CsCl-type YMg: calculated and measured properties

Bulk modulus. Calculations give 44.8 GPa with r2SCAN+rVV10, 40.75 GPa with PET-OMAD-S (machine-learned potential), 45.1 GPa with PBE0, 46.22 GPa with LDA, 44 GPa with r2SCAN, 45 GPa with SCAN, 43.1 GPa with revTPSS, 45.6 GPa with HSEsol, 38.3 GPa with BLYP, 44.8 GPa with r2SCAN+D4, 40.3 GPa with vdW-DF2, 41.41 GPa with PBE, 44.17 GPa with HSE06 and 43.33 GPa with PBEsol. Experiment gives 42 GPa (Voigt average from measured stiffnesses).

C44. Calculations give 40.06 GPa with PBEsol, 38 GPa with PBE, 37.6 GPa with revPBE, 45.4 GPa with HSE06, 41.2 GPa with PBE+D3, 41.9 GPa with LDA, 48.3 GPa with HSE12+SOC, 46.7 GPa with PBE0, 49.2 GPa with LAK, 39.9 GPa with B3LYP, 17.13 GPa with CHGNet 0.3.0 (machine-learned potential), 39.3 GPa with vdW-DF3-opt2, 35.5 GPa with vdW-DF2 and 33.1 GPa with BLYP. Measurements give 39 GPa.

Formation energy. Calculations give -0.103 eV/atom with LDA, -0.098 eV/atom with AM05, -0.103 eV/atom with BLYP, -0.11 eV/atom with PBE, -0.1 eV/atom with r2SCAN0, -0.128 eV/atom with LAK, -0.113 eV/atom with r2SCAN, -0.109 eV/atom with rVV10, -0.115 eV/atom with PBE0, -0.1 eV/atom with vdW-DF-cx, -0.147 eV/atom with HSE06, -0.108 eV/atom with revPBE, -0.128 eV/atom with r2SCAN+D4 and -0.102 eV/atom with PBEsol. Measurements give -25.2 kJ/mol, or -0.1306 eV/atom (formation enthalpy, powder) and -25.3 kJ/mol, or -0.131 eV per atom (formation enthalpy, by calorimetry).